Computed values

CdPdPt$_{2}$O$_{6}$ (space group No. 65) | DFT (r2SCAN) | pressure coefficient of the band gap dE_g/dP 15.2 meV/GPa | computed V(dE_g/dV) -3.23 eV | computed hydrostatic deformation potential of the lowest direct gap (dE/d ln V) -3.29 eV | B 213 GPa
C19H20O4 (space group P1) | r²SCAN+rVV10 | pressure coefficient of the band gap dE_g/dP -145 meV/GPa | computed V(dE_g/dV) 1.88 eV | computed hydrostatic deformation potential of the lowest direct gap (dE/d ln V) 1.82 eV | B 12.9 GPa
AgAsTeO$_{6}$ (space group No. 163) | DFT (r2SCAN) | pressure coefficient of the band gap dE_g/dP -63.6 meV/GPa | computed V(dE_g/dV) 4.44 eV | computed hydrostatic deformation potential of the lowest direct gap (dE/d ln V) 4.44 eV | B 69.8 GPa
Eu(OH)Cl (space group P63mc) | DFT (r2SCAN) | pressure coefficient of the band gap dE_g/dP 36.3 meV/GPa | computed V(dE_g/dV) -1.50 eV | computed hydrostatic deformation potential of the lowest direct gap (dE/d ln V) -1.61 eV | logarithmic derivative of the magnetic moment with respect to volume 0.00 | B 41.2 GPa
YAgSeS (space group No. 166) | DFT (r2SCAN) | pressure coefficient of the band gap dE_g/dP 28.4 meV/GPa | computed V(dE_g/dV) -1.91 eV | computed hydrostatic deformation potential of the lowest direct gap (dE/d ln V) -2.13 eV | B 67.4 GPa
C$_{8}$H$_{22}$Br$_{2}$Si$_{3}$ (space group No. 15) | r²SCAN+rVV10 | pressure coefficient of the band gap dE_g/dP -8.0 meV/GPa | computed V(dE_g/dV) 0.07 eV | computed hydrostatic deformation potential of the lowest direct gap (dE/d ln V) -0.01 eV | B 8.6 GPa
Ag2CuTaTe4 (space group P-42m) | r²SCAN+rVV10 | pressure coefficient of the band gap dE_g/dP -52.6 meV/GPa | computed V(dE_g/dV) 1.41 eV | computed hydrostatic deformation potential of the lowest direct gap (dE/d ln V) 0.61 eV | B 26.9 GPa
SrMg$_{5}$Bi$_{4}$ (space group No. 164) | r²SCAN+rVV10 | pressure coefficient of the band gap dE_g/dP 15.6 meV/GPa | computed V(dE_g/dV) -0.63 eV | computed hydrostatic deformation potential of the lowest direct gap (dE/d ln V) -3.90 eV | B 40.1 GPa
K$_{7}$Ta(SO$_{4}$)$_{6}$ (space group No. 148) | DFT (r2SCAN) | pressure coefficient of the band gap dE_g/dP -19.8 meV/GPa | computed V(dE_g/dV) 0.54 eV | computed hydrostatic deformation potential of the lowest direct gap (dE/d ln V) 0.56 eV | B 27.0 GPa
C$_{12}$H$_{12}$CrO$_{6}$ (space group No. 146) | r²SCAN+rVV10 | pressure coefficient of the band gap dE_g/dP 31.8 meV/GPa | computed V(dE_g/dV) -0.44 eV | computed hydrostatic deformation potential of the lowest direct gap (dE/d ln V) -0.52 eV | B 13.8 GPa
Ca$_{3}$CoNb$_{2}$O$_{9}$ (space group No. 14) | r²SCAN+U | pressure coefficient of the band gap dE_g/dP -17.9 meV/GPa | computed V(dE_g/dV) 2.84 eV | computed hydrostatic deformation potential of the lowest direct gap (dE/d ln V) 3.06 eV | logarithmic derivative of the magnetic moment with respect to volume -0.01 | B 158 GPa
ordered Sn$_{0.25}$Ge$_{0.75}$O$_{2}$ (space group No. 71) | DFT (r2SCAN) | pressure coefficient of the band gap dE_g/dP 49.1 meV/GPa | computed V(dE_g/dV) -11.2 eV | computed hydrostatic deformation potential of the lowest direct gap (dE/d ln V) -11.2 eV | B 228 GPa
GaTeCl (space group No. 58) | r²SCAN+rVV10 | pressure coefficient of the band gap dE_g/dP -40.3 meV/GPa | computed V(dE_g/dV) 0.81 eV | B 20.1 GPa
GaTiTaO$_{6}$ (space group No. 102) | DFT (r2SCAN) | pressure coefficient of the band gap dE_g/dP 6.9 meV/GPa | computed V(dE_g/dV) -1.60 eV | computed hydrostatic deformation potential of the lowest direct gap (dE/d ln V) -1.60 eV | B 232 GPa
C$_{3}$H$_{9}$N$_{9}$O$_{2}$ (space group No. 4) | r²SCAN+rVV10 | pressure coefficient of the band gap dE_g/dP 9.8 meV/GPa | computed V(dE_g/dV) -0.17 eV | computed hydrostatic deformation potential of the lowest direct gap (dE/d ln V) 0.34 eV | B 17.6 GPa
Ag$_{5}$(AsO$_{4}$)F$_{2}$ (space group No. 38) | DFT (r2SCAN) | pressure coefficient of the band gap dE_g/dP -4.0 meV/GPa | computed V(dE_g/dV) 0.25 eV | computed hydrostatic deformation potential of the lowest direct gap (dE/d ln V) 1.06 eV | B 62.3 GPa
KBeAs (space group P-6m2) | DFT (r2SCAN) | pressure coefficient of the band gap dE_g/dP -11.1 meV/GPa | computed V(dE_g/dV) 0.45 eV | computed hydrostatic deformation potential of the lowest direct gap (dE/d ln V) -3.28 eV | B 40.5 GPa
Al2Te2BrCl (space group Cm) | r²SCAN+rVV10 | pressure coefficient of the band gap dE_g/dP -72.1 meV/GPa | computed V(dE_g/dV) 0.90 eV | computed hydrostatic deformation potential of the lowest direct gap (dE/d ln V) -0.24 eV | B 12.5 GPa
ZnCoO$_{3}$ (space group No. 15) | r²SCAN+U | pressure coefficient of the band gap dE_g/dP -17.0 meV/GPa | computed V(dE_g/dV) 2.94 eV | computed hydrostatic deformation potential of the lowest direct gap (dE/d ln V) 2.79 eV | logarithmic derivative of the magnetic moment with respect to volume 1.21 | B 173 GPa
RbGaH$_{2}$ (space group No. 62) | DFT (r2SCAN) | pressure coefficient of the band gap dE_g/dP 178 meV/GPa | computed V(dE_g/dV) -2.95 eV | computed hydrostatic deformation potential of the lowest direct gap (dE/d ln V) -3.29 eV | B 16.5 GPa
gruzdevite (Cu$_{6}$Hg$_{3}$Sb$_{4}$S$_{12}$) | DFT (r2SCAN) | pressure coefficient of the band gap dE_g/dP 49.8 meV/GPa | computed V(dE_g/dV) -2.91 eV | computed hydrostatic deformation potential of the lowest direct gap (dE/d ln V) -2.91 eV | B 58.4 GPa
ordered Ga$_{0.25}$Al$_{0.75}$N (space group No. 6) | DFT (r2SCAN) | pressure coefficient of the band gap dE_g/dP 39.8 meV/GPa | computed V(dE_g/dV) -8.27 eV | computed hydrostatic deformation potential of the lowest direct gap (dE/d ln V) -8.27 eV | B 208 GPa
B-type dysprosium disilicate | DFT (r2SCAN) (remark: 4f levels left out) | pressure coefficient of the band gap dE_g/dP 30.2 meV/GPa | computed V(dE_g/dV) -4.21 eV | computed hydrostatic deformation potential of the lowest direct gap (dE/d ln V) -4.64 eV | B 139 GPa
MgSnGeO$_{5}$ (space group No. 15) | DFT (r2SCAN) | pressure coefficient of the band gap dE_g/dP 49.1 meV/GPa | computed V(dE_g/dV) -5.55 eV | computed hydrostatic deformation potential of the lowest direct gap (dE/d ln V) -5.55 eV | B 113 GPa
skutterudite Co$_{2}$Sn$_{3}$Se$_{3}$ | DFT (r2SCAN) | pressure coefficient of the band gap dE_g/dP 21.4 meV/GPa | computed V(dE_g/dV) -1.94 eV | computed hydrostatic deformation potential of the lowest direct gap (dE/d ln V) -2.11 eV | B 90.6 GPa
potassium tetrafluoroberyllate (K$_{2}$BeF$_{4}$) (space group No. 62) | DFT (r2SCAN) | pressure coefficient of the band gap dE_g/dP 181 meV/GPa | computed V(dE_g/dV) -6.45 eV | computed hydrostatic deformation potential of the lowest direct gap (dE/d ln V) -6.45 eV | B 35.6 GPa
KNd2NbO6 (space group C2/m) | DFT (r2SCAN) (remark: 4f levels left out) | pressure coefficient of the band gap dE_g/dP 8.7 meV/GPa | computed V(dE_g/dV) -0.94 eV | computed hydrostatic deformation potential of the lowest direct gap (dE/d ln V) -0.85 eV | B 108 GPa
MgGaRhO4 (space group P4122) | DFT (r2SCAN) | pressure coefficient of the band gap dE_g/dP 9.7 meV/GPa | computed V(dE_g/dV) -1.81 eV | computed hydrostatic deformation potential of the lowest direct gap (dE/d ln V) -1.82 eV | B 187 GPa
CoFeO(PO$_{4}$) (space group No. 62) | r²SCAN+U | pressure coefficient of the band gap dE_g/dP 3.7 meV/GPa | computed V(dE_g/dV) -0.55 eV | logarithmic derivative of the magnetic moment with respect to volume 0.07 | B 150 GPa
fluorite-type manganese(II) fluoride | r²SCAN+U | pressure coefficient of the band gap dE_g/dP 6.2 meV/GPa | computed V(dE_g/dV) -0.71 eV | computed hydrostatic deformation potential of the lowest direct gap (dE/d ln V) -0.71 eV | logarithmic derivative of the magnetic moment with respect to volume 0.06 | B 116 GPa [experiment: MnF2 (P42/mnm): bulk modulus 88 GPa]
cobalt monogermanide (CoGe) (space group No. 62) | DFT (r2SCAN) | pressure coefficient of the band gap dE_g/dP -11.6 meV/GPa | computed V(dE_g/dV) 1.69 eV | computed hydrostatic deformation potential of the lowest direct gap (dE/d ln V) 1.68 eV | logarithmic derivative of the magnetic moment with respect to volume 2.33 | B 146 GPa
K2Se2O7 (space group C2/c) | DFT (r2SCAN) | pressure coefficient of the band gap dE_g/dP 38.4 meV/GPa | computed V(dE_g/dV) -1.01 eV | computed hydrostatic deformation potential of the lowest direct gap (dE/d ln V) -1.32 eV | B 26.3 GPa